Calculated properties

1. Pt₅La₂B₂(001) slab (P4/mmm): r2SCAN E_surf 0.73 J m-2
2. Ta2Co3Be (P63/mmc): r2SCAN formation energy from the elements -0.17 eV per atom
3. Zr₁₂Hg₄N₁₁ (P3̄m1): r2SCAN net magnetization 0.00 μB/atom
4. Heusler AlTaRu₂: r2SCAN net magnetization 0.00 μB/atom
5. Hf₃Sc₄O₁₂ (R3): evGW0 calculated energy gap 7.04 eV
6. Bi₂Sn₈HgIr₉ (R3̄m): r2SCAN formation energy from the elements -0.18 eV per atom
7. ordered Mg₀.₇Zn₀.₃O (P6̄m2): HSE06 with spin-orbit coupling where it matters, over all directions electron band mass 0.35 mₑ
8. Bi₃Sn₂Hf₃Cs(0001) slab (P6/mmm): r2SCAN+rVV10 electron work function 2.96 eV
9. In₂Au₃CuZr₂(112) slab (P4̄m2): r2SCAN electron work function 4.56 eV
10. Ti₇Mg₂O₁₅(001) slab (P2₁/m): r2SCAN r2SCAN-calculated energy of nondissociative adsorption of CH₄ -0.14 eV
11. BaSiH4 (Pnma): G0W0 from r2SCAN (with r2SCAN's spin-orbit coupling added) smallest direct bandgap in single-shot GW (G₀W₀) with spin–orbit effects 3.11 eV, calculated ΔE_g (direct minus fundamental, SOC-corrected G0W0) 0.00 eV
12. Sr5N3 (Cmcm), (010) surface: r2SCAN r2SCAN-calculated energy of nondissociative adsorption of CH₄ -0.10 eV
13. VTa₂Te₂(001) slab (I4/mmm): r2SCAN+rVV10 E_surf 0.25 J m-2
14. CsCl-type RhIn (Pm-3m): r2SCAN+rVV10 V/N 16.2 Å³ per atom [measured: volume = 16.32 Å³/atom (diffraction)]
15. ilmenite-type ZnGeO3 (R-3): r2SCAN+rVV10 electron DOS mass 0.26 mₑ, hole density-of-states effective mass 10.65 mₑ, minimum interband spacing to the next-higher band over near-edge electron states 3.65 eV, electron effective mass in the lightest direction 0.26 mₑ, m*_e along the heaviest axis 0.27 mₑ, magnitude of the exchange splitting of the conduction band edge 0.00 eV
16. Sn(AsO₄)(OH)·H₂O (P1̄): r2SCAN net magnetization 0.00 μB/atom
17. Pd₆CsTe₂ (P4/mmm): r2SCAN net magnetization 0.00 μB/atom
18. Zn₂Cd₂PSeSBr (P222₁): r2SCAN net magnetization 0.00 μB/atom
19. ordered In₀.₅Ga₀.₅Te₀.₅Se₀.₅ (P6₃mc): HSE06 calculated minimum vertical gap between the valence and conduction bands 1.15 eV, calculated band-gap energy (incl. SOC) 1.09 eV
20. ZnBeGe₂As₄ (Pc): HSE06 calculated minimum vertical gap between the valence and conduction bands 1.29 eV, calculated band-gap energy (incl. SOC) 1.13 eV
21. ZnP2O6N2H6 (P-3): r2SCAN+D4 calculated energy gap 5.74 eV
22. AlBa₃O₃NH₂ (Cmce): HSE06 calculated minimum vertical gap between the valence and conduction bands 4.45 eV
23. V₆NaS₈ (P2): r2SCAN formation energy from the elements -1.27 eV per atom
24. La3AgO6 (P2/m): HSEsol net magnetization 0.00 μB/atom